DFT results

- ordered MgS0.75Te0.25 (space group P3m1): r²SCAN G_VRH 18.66 GPa, VRH Young's modulus 50.08 GPa, second-order elastic constant C11 80.50 GPa, second-order elastic constant C12 42.69 GPa, second-order elastic constant C13 34.75 GPa
- Mg2ZrGeO6 (space group R3): GGA-PBE G_VRH 74.85 GPa, VRH Young's modulus 192.3 GPa, second-order elastic constant C11 277.6 GPa, second-order elastic constant C12 127.3 GPa, second-order elastic constant C13 79.10 GPa
- alpha-CsPbI3 (space group Pm-3m): AM05 G_VRH 7.02 GPa, VRH Young's modulus 18.32 GPa, second-order elastic constant C11 37.76 GPa, second-order elastic constant C12 4.49 GPa, second-order elastic constant C44 3.59 GPa
- Rb4GaVF12 (space group P-3m1): PET-MAD-S 1.6 (machine-learned potential) G_VRH 11.83 GPa, VRH Young's modulus 29.96 GPa, second-order elastic constant C11 51.22 GPa, second-order elastic constant C12 17.85 GPa, second-order elastic constant C13 10.34 GPa, second-order elastic constant C33 25.96 GPa
- Sn4SeSTe2 (space group P2/m): GGA-PBEsol G_VRH 30.94 GPa, VRH Young's modulus 77.52 GPa, ν (Hill average) 0.253, longitudinal sound velocity v_l (polycrystalline) 3.864 km s⁻¹, polycrystalline transverse sound velocity 2.222 km s⁻¹, Debye temperature derived from elastic moduli 242.3 K
- ordered GaP0.25Sb0.75 (space group P-43m): PET-MAD-S 1.6 (machine-learned potential) G_VRH 32.14 GPa, VRH Young's modulus 80.53 GPa, second-order elastic constant C11 83.60 GPa, second-order elastic constant C12 39.67 GPa, second-order elastic constant C44 41.47 GPa
- Au2In3Sb (space group R3m): PET-OMat-S (machine-learned potential) G_VRH 7.75 GPa, VRH Young's modulus 22.17 GPa, second-order elastic constant C11 66.33 GPa, second-order elastic constant C12 53.98 GPa, second-order elastic constant C13 43.93 GPa, second-order elastic constant C33 61.54 GPa
- ordered HgSe0.5Te0.5 (space group P3m1): LDA (remark: doubtful) G_VRH 12.68 GPa, VRH Young's modulus 35.14 GPa, second-order elastic constant C11 67.93 GPa, second-order elastic constant C12 46.93 GPa, second-order elastic constant C13 36.66 GPa, second-order elastic constant C33 84.47 GPa
- In2GaAlSb4 (space group R3m): PET-MAD-S 1.6 (machine-learned potential) G_VRH 23.02 GPa, VRH Young's modulus 59.01 GPa, second-order elastic constant C11 79.21 GPa, second-order elastic constant C12 29.39 GPa, second-order elastic constant C13 25.39 GPa, second-order elastic constant C33 86.98 GPa
- ZrWC (space group Ima2): PET-OMAD-S (machine-learned potential) G_VRH 118.6 GPa, VRH Young's modulus 306.6 GPa
- Sn3As4 (space group P63/m): PET-MAD-S 1.6 (machine-learned potential) G_VRH 13.42 GPa, VRH Young's modulus 35.76 GPa, second-order elastic constant C11 51.77 GPa, second-order elastic constant C12 28.72 GPa, second-order elastic constant C13 24.28 GPa, second-order elastic constant C33 61.83 GPa
- Ag3Hg (space group Pm-3m): PET-OMAD-S (machine-learned potential) G_VRH 34.72 GPa, VRH Young's modulus 94.34 GPa, second-order elastic constant C11 141.9 GPa, second-order elastic constant C12 95.88 GPa, second-order elastic constant C44 45.77 GPa, ν (Hill average) 0.359
- rhombohedral graphite (C) (space group R-3m), started as R-3m (form 1): optB88-vdW G_VRH 111.5 GPa, VRH Young's modulus 270.1 GPa, relative energy (diamond lattice taken as zero) 29.36 meV per atom, ν (Hill average) 0.211 [experiment: C (diamond, Fd-3m): shear modulus = 530 GPa, Young's modulus = 1140 GPa, Poisson's ratio = 0.07 (indenter)]
- alpha-germanium telluride (space group R3m): GGA-PBEsol G_VRH 30.30 GPa, VRH Young's modulus 73.00 GPa, second-order elastic constant C11 99.98 GPa, second-order elastic constant C12 18.45 GPa, second-order elastic constant C13 24.12 GPa [experiment: shear modulus = 23.4 GPa (ultrasonic pulse-echo time of flight), Young's modulus = 50.9 GPa (resonant ultrasound spectroscopy at room temperature)]
- Ta3Co3Ge2Si (space group P-6): MACE-MPA-0 (machine-learned potential) G_VRH 78.14 GPa, VRH Young's modulus 209.1 GPa, second-order elastic constant C11 291.5 GPa, second-order elastic constant C12 161.1 GPa, second-order elastic constant C13 189.6 GPa, second-order elastic constant C33 276.9 GPa
- trigonal tellurium (space group P3221): AM05 G_VRH 20.53 GPa, VRH Young's modulus 50.32 GPa, second-order elastic constant C11 46.97 GPa, second-order elastic constant C12 11.46 GPa, second-order elastic constant C13 25.32 GPa, second-order elastic constant C33 71.54 GPa [experiment: shear modulus = 16 GPa (trigonal), Young's modulus = 41 GPa, C11 = 34.4 GPa (single crystal), C12 = 9 GPa (single crystal, 293 K, ultrasonic), C13 = 26 GPa, C33 = 72.2 GPa (trigonal, adiabatic)]
- AuCuAl2O4 (space group P-6m2): SevenNet-l3i5 (machine-learned potential) G_VRH 65.67 GPa, VRH Young's modulus 174.6 GPa, second-order elastic constant C11 276.2 GPa, second-order elastic constant C12 97.23 GPa, second-order elastic constant C13 95.70 GPa, second-order elastic constant C33 437.0 GPa
- VFeP (space group F-43m): GGA-PBEsol G_VRH 117.5 GPa, VRH Young's modulus 301.7 GPa, second-order elastic constant C11 372.4 GPa, second-order elastic constant C12 162.1 GPa, second-order elastic constant C44 126.6 GPa
- Li7BiO6 (space group R3): PET-OMAD-S (machine-learned potential) G_VRH 56.87 GPa, VRH Young's modulus 138.5 GPa, second-order elastic constant C11 155.4 GPa, second-order elastic constant C12 37.65 GPa, second-order elastic constant C13 50.40 GPa, second-order elastic constant C33 149.3 GPa
- ordered SnS1.75Se0.25 (space group R3m): PET-MAD-S 1.6 (machine-learned potential) G_VRH 27.69 GPa, VRH Young's modulus 69.15 GPa, second-order elastic constant C11 86.40 GPa, second-order elastic constant C12 26.76 GPa, second-order elastic constant C13 22.39 GPa, second-order elastic constant C33 96.86 GPa
- zinc-blende gallium phosphide: PET-OMAD-S (machine-learned potential) G_VRH 45.00 GPa, VRH Young's modulus 113.3 GPa, second-order elastic constant C11 118.9 GPa, second-order elastic constant C12 58.17 GPa, second-order elastic constant C44 58.56 GPa, ν (Hill average) 0.259 [experiment: shear modulus = 56.5 GPa, Young's modulus = 140 GPa, C11 = 140.5 GPa (cubic), C12 = 62 GPa, C44 = 70.5 GPa (cubic, single crystal), Poisson's ratio = 0.31 (single crystal)]
- CrTiNbN3 (space group P-3m1), P-3m1 order with 33% unlike pairs: PET-OMat-S (machine-learned potential) G_VRH 121.8 GPa, VRH Young's modulus 314.5 GPa, ω_max(Γ) of the simulation cell 585.1 1/cm, total-energy difference E − E(ordered P3m1) 0.038 meV per atom, ν (Hill average) 0.291, longitudinal sound velocity v_l (polycrystalline) 7.886 km s⁻¹
- ordered GaAs0.5Sb0.5 (space group P-4m2), on the lattice of In2AsSb: GGA-PBE (remark: doubtful) G_VRH 21.11 GPa, VRH Young's modulus 43.49 GPa, second-order elastic constant C11 44.75 GPa, second-order elastic constant C12 -3.92 GPa, second-order elastic constant C13 4.85 GPa, second-order elastic constant C33 37.70 GPa
- InBNAs (space group P-6m2): PBE+D3(BJ) G_VRH 24.75 GPa, VRH Young's modulus 65.73 GPa, second-order elastic constant C11 299.5 GPa, second-order elastic constant C12 152.9 GPa, second-order elastic constant C13 5.46 GPa
- In2GaSb3 (space group Imm2): GGA-PBEsol G_VRH 22.89 GPa, VRH Young's modulus 58.77 GPa, ν (Hill average) 0.284, theoretical Vickers hardness (H_v, empirical model) 3.457 GPa, longitudinal sound velocity v_l (polycrystalline) 3.660 km s⁻¹, polycrystalline transverse sound velocity 2.012 km s⁻¹
- Sc2YLuO6 (space group Pm): MACE-MPA-0 (machine-learned potential) G_VRH 60.30 GPa, VRH Young's modulus 159.2 GPa, ν (Hill average) 0.320, longitudinal sound velocity v_l (polycrystalline) 6.433 km s⁻¹, polycrystalline transverse sound velocity 3.311 km s⁻¹, Debye temperature derived from elastic moduli 462.7 K
- ordered PbBr0.5I1.5 (space group P3m1): SevenNet-l3i5+D3(BJ) (machine-learned potential) G_VRH 5.36 GPa, VRH Young's modulus 14.11 GPa, second-order elastic constant C11 23.28 GPa, second-order elastic constant C12 10.67 GPa, second-order elastic constant C13 8.40 GPa, second-order elastic constant C33 15.88 GPa
- wurtzite SiGe (space group P63mc): GGA-PBEsol G_VRH 51.29 GPa, VRH Young's modulus 126.9 GPa, relative energy vs. the P3m1 polymorph 15.92 meV per atom, ν (Hill average) 0.237, theoretical Vickers hardness (H_v, empirical model) 7.745 GPa
- AuFeTe2 (space group Cm): SevenNet-0 (machine-learned potential) (remark: doubtful) G_VRH 9.08 GPa, VRH Young's modulus 25.38 GPa, ν (Hill average) 0.398, longitudinal sound velocity v_l (polycrystalline) 2.703 km s⁻¹, polycrystalline transverse sound velocity 1.111 km s⁻¹, Debye temperature derived from elastic moduli 122.3 K
- Li2SeO4 (space group Cmcm): MACE-MPA-0 (machine-learned potential) G_VRH 23.30 GPa, VRH Young's modulus 61.14 GPa, ν (Hill average) 0.312, longitudinal sound velocity v_l (polycrystalline) 5.127 km s⁻¹, polycrystalline transverse sound velocity 2.681 km s⁻¹, Debye temperature derived from elastic moduli 395.9 K
- Ni2TlAl (space group P4/mmm): MACE-MPA-0 (machine-learned potential) G_VRH 40.65 GPa, VRH Young's modulus 110.2 GPa, second-order elastic constant C11 187.2 GPa, second-order elastic constant C12 64.85 GPa, second-order elastic constant C13 121.2 GPa, second-order elastic constant C33 167.4 GPa
- Al3BAs4 (space group P-43m): PET-OMat-S (machine-learned potential) G_VRH 49.07 GPa, VRH Young's modulus 121.2 GPa, second-order elastic constant C11 123.9 GPa, second-order elastic constant C12 52.28 GPa, second-order elastic constant C44 60.60 GPa